First-principles data

Calculations on gamma-Ca2SiO4 (space group Pnma) with DFT (r2SCAN) yield an average volume per atom of 13.7 Å^3/atom. In the lab, it shows a volume of 13.72 Å³/atom (diffraction).